Calculated properties

CaNbO₃ (space group Pnma, orthorhombic) by r2SCAN -> formation energy from the elements -3.06 eV per atom
ScSbS3 (space group Pnma) by r2SCAN -> formation energy from the elements -1.20 eV per atom
Pd2TlIn (space group Fm-3m) by r2SCAN -> formation energy from the elements -0.33 eV per atom
MgZnO₂ (space group R-3m, rhombohedral) by HSE06 -> formation energy from the elements -2.11 eV per atom
KBa₄P₃ (space group I4/mcm, tetragonal) by r2SCAN+rVV10 -> formation energy from the elements -1.03 eV per atom
BiSF (space group P4/nmm, tetragonal) by r2SCAN+rVV10 -> formation energy from the elements -1.43 eV per atom
Ti₃ZnN (space group Cmcm, orthorhombic) by r2SCAN -> formation energy from the elements -1.00 eV per atom
PbMgGeO₄ (space group Pnma, orthorhombic) by r2SCAN+rVV10 -> formation energy from the elements -2.04 eV per atom
NaSeO₂F (space group Cc, monoclinic) by r2SCAN -> formation energy from the elements -1.57 eV per atom
AgNbO₃ (space group C2/m, monoclinic) by r2SCAN -> formation energy from the elements -2.08 eV per atom
RbNbO₃ (space group P4mm, tetragonal) by r2SCAN -> formation energy from the elements -2.71 eV per atom
YBiS2I2 (space group Pmm2) by r2SCAN+D4 -> formation energy from the elements -1.27 eV per atom
TaOF₃ (space group Imm2, orthorhombic) by r2SCAN+rVV10 -> formation energy from the elements -3.35 eV per atom
paraelectric SbSI by r2SCAN+rVV10 -> formation energy from the elements -0.38 eV per atom [lab value: SbSI (phase not stated): formation enthalpy = -25.4 kcal/mol, or -0.367 eV/atom (vapour pressure measurement)]
RbIBrCl (space group Pnma, orthorhombic) by r2SCAN+rVV10 -> formation energy from the elements -1.22 eV per atom
LiLaSe₂ (space group I4₁/amd, tetragonal) by r2SCAN+rVV10 -> formation energy from the elements -1.95 eV per atom
SiB₆ (space group R-3m, rhombohedral) by r2SCAN -> formation energy from the elements 0.05 eV per atom [lab value: SiB6 (phase not stated): formation enthalpy = -117 kJ/mol, or -0.173 eV/atom]
RhOF (space group Pmn2₁, orthorhombic) by r2SCAN -> formation energy from the elements -1.29 eV per atom
ScCo₂ (space group Fd-3m, cubic) by r2SCAN+rVV10 -> formation energy from the elements -0.27 eV per atom [lab value: formation enthalpy = -97.49 kJ/mol (powder, direct synthesis calorimetry)]
Na₂ZnSiSe₄ (space group I-4, tetragonal) by r2SCAN+rVV10 -> formation energy from the elements -0.94 eV per atom
SrMgSn₃ (space group I4mm, tetragonal) by r2SCAN -> formation energy from the elements -0.30 eV per atom
KBiCo₂O₆ (space group P312, trigonal) by r2SCAN+rVV10 -> formation energy from the elements -1.35 eV per atom
EuWB4 (space group Cmmm) by r2SCAN -> formation energy from the elements -0.42 eV per atom
CaRh₂PdB₂ (space group Cmmm, orthorhombic) by r2SCAN -> formation energy from the elements -0.58 eV per atom
Mg₂Ir₅SiB₂ (space group P4/mbm, tetragonal) by r2SCAN -> formation energy from the elements -0.65 eV per atom
SrIrPH (space group P3m1, trigonal) by r2SCAN+rVV10 -> formation energy from the elements -0.78 eV per atom
Ac₂Ir₂I (space group P6₃/mmc, hexagonal) by r2SCAN+rVV10 -> formation energy from the elements -1.07 eV per atom
Li₂Ni₁₂P₇ (space group P-6, hexagonal) by r2SCAN -> formation energy from the elements -0.61 eV per atom
TaPdSi (space group Pnma, orthorhombic) by r2SCAN -> formation energy from the elements -0.63 eV per atom
Mg₃Sn (space group I4/mmm, tetragonal) by r2SCAN -> formation energy from the elements -0.11 eV per atom
NaLaGe₂Se₄ (space group Cm, monoclinic) by r2SCAN -> formation energy from the elements -1.09 eV per atom
MgHCl (space group Pnma, orthorhombic) by r2SCAN -> formation energy from the elements -1.17 eV per atom